1. TiO2 (No. 137): DFT (PBEsol) mean atomic volume 9.7 Å^3/atom; vs experiment: TiO2 (P42/mnm): volume = 10.40 Å³/atom (diffraction)
2. t-ZrO2(100) slab, 7.1 Å slab: rigid-ion Morse (force field) (remark: doubtful: this method may have relaxed the cell to another structure than the given one) surface energy 2.43 J/m^2; vs experiment: ZrO2 (tetragonal, P42/nmc): mean surface energy = 0.9 J/m² (nanostructure, surface enthalpy, nanocrystalline samples, area from XRD crystallite size, oxide melt solution calorimetry)
3. TiWRu2(110) slab (No. 123), 10.4 Å slab: DFT (PBEsol) N(E) within ~0.2 eV of E_F 0.961 states/eV per atom
4. NbWSe4 (No. 187): optB88-vdW N(E) within ~0.4 eV of E_F 0.393 states/eV per atom
5. AgAuSSe (R3m): DFT (PBEsol) (remark: doubtful: it includes the strain energy of another functional's geometry) ΔH_f 0.13 eV atom⁻¹
6. HfTa2Si6 (No. 21): DFT (r2SCAN) lattice parameter a 4.845 Å, lattice constant b 8.337 Å, unit-cell parameter c 6.637 Å, density 8.783 g/cc, mean nearest-neighbour distance 2.585 Å, Hf–neighbour distance averaged over the 10 closest atoms 2.736 Å
7. CaAgP (No. 189): r²SCAN+rVV10 mean atomic volume 19.7 Å^3/atom; vs experiment: volume = 19.93 Å³/atom (diffraction)
8. orthorhombic ZnGeN2 (Pna21), (100) surface, 10.8 Å film: HSE06@PBE calculated E_gap 2.38 eV; vs experiment: bulk ZnGeN2 (orthorhombic, Pna21): band gap = 3.3 eV (direct)
9. face-centered cubic Au: DFT (PBEsol) mean atomic volume 17.0 Å^3/atom; vs experiment: volume = 16.96 Å³/atom (diffraction)
10. Zn3Si2GeN6(10-10) slab (No. 157), 14.0 Å slab: r²SCAN+D3(BJ) (remark: doubtful: it includes the strain energy of another functional's geometry) surface energy 1.48 J/m^2
11. AcH2 (No. 225), neutral H vacancy (V_H), H-rich limit, 48-atom supercell: PET-OMat-S (machine-learned potential) E_f 1.27 eV
12. rhombohedral In2O3: DFT (LDA) ΔH_f -1.91 eV atom⁻¹; vs experiment: formation enthalpy = -925.92 kJ/mol (α, 298 K)
13. HfZrBr8 (No. 3): PBE+D3(BJ) lattice parameter a 6.528 Å, lattice constant b 7.810 Å, unit-cell parameter c 6.685 Å
14. TaNO (C2/m), (110) surface, 3.7 Å film: DFT (LDA) electron affinity χ 4.29 eV
15. Zn3SeTe2 (No. 156), neutral Se on the Te site (Se_Te) (site 2 of 4), 36-atom supercell, elemental reference states: DFT (PBEsol) E_f -0.52 eV
16. LuThAl6 (No. 187), neutral Al vacancy (V_Al) (12-fold site), supercell size: 24 atoms: r²SCAN+SOC N(E) within ~0.4 eV of E_F 0.342 states/eV per atom
17. Pb2SSe (No. 6), substitutional As impurity at the Se site (As_Se), 12.5% As-doped: DFT (PBE) calculated largest energy gap near the Fermi level 0.270 eV, calculated HOMO-LUMO energy gap ΔE_HL 0.000 eV; vs experiment: undoped PbS0.5Se0.5 (alloy, Fm-3m): band gap = 0.33 eV (300 K)
18. CoNiGeSi (P21), (100) surface, 13.7 Å film: WC (remark: doubtful: it includes the strain energy of another functional's geometry) surface energy 1.24 J/m^2
19. chalcopyrite MgSiN2: DFT (PBEsol) mean atomic volume 10.6 Å^3/atom
20. spinel MgIn2O4 (No. 227): DFT (PBEsol) Poisson's ratio from the Hill-averaged bulk and shear moduli 0.316, longitudinal sound speed in the polycrystalline material 6.127 km s⁻¹, transverse sound velocity v_t of the polycrystalline aggregate 3.176 km s⁻¹, elastic Debye temperature θ_D 452.2 K
21. TaMo3S6Se2 (No. 6): PBE+D3(BJ) (remark: doubtful: the average over energy may be far from the value at the Fermi level itself, and can even change the other way) N(E) within ~0.4 eV of E_F 0.256 states/eV per atom
22. TlGaPAs(11-20) slab (No. 160), 6.2 Å slab: SevenNet-l3i5 (machine-learned potential) surface energy 0.43 J/m^2
23. MgAu2SiO4 (No. 164): DFT (PBE) lattice parameter a 2.867 Å, unit-cell parameter c 15.73 Å
24. In3P2As (P3m1): DFT (r2SCAN) lattice parameter a 4.222 Å, unit-cell parameter c 10.35 Å
25. monoclinic HfO2 (P21/c), (010) surface, 10.3 Å film: TPSS (remark: doubtful: it includes the strain energy of another functional's geometry) surface energy 2.66 J/m^2
26. SnO2, (001) film, about 8 Å thick: DFT (PBE) ionisation energy 7.23 eV
27. Pb2SeTe(11-20) slab (No. 166), 9.0 Å slab: DFT (LDA) (remark: doubtful: it includes the strain energy of another functional's geometry) surface energy 0.48 J/m^2
28. Ta2HfNbCo6Ga2 (No. 156): DFT (PBEsol) N(E) within ~0.4 eV of E_F 1.245 states/eV per atom
29. Sc2TaNbO8 (No. 5): DFT (r2SCAN) energy relative to the composition-weighted average of ScTaO4 and ScNbO4 in their C2/c forms 0.317 meV per atom
30. Ba2ZrTiO6 (No. 225), neutral Ba vacancy (V_Ba), supercell size: 30 atoms: DFT (PBEsol) average outward relaxation of the first-neighbor shell around the defect 0.048 Å, greatest distance moved by any host atom 0.075 Å
31. thortveitite (Sc2Si2O7) (No. 12), substitutional Ga impurity at the Si site (Ga_Si), substitution level 1/6: DFT (LDA) net spin magnetic moment per cell 1 Bohr magnetons, largest local spin magnetic moment μ_spin 0.385 Bohr magnetons
32. 3C-SiC (F-43m): DFT (PBE) mean atomic volume 10.7 Å^3/atom; vs experiment: volume = 10.35 Å³/atom (diffraction)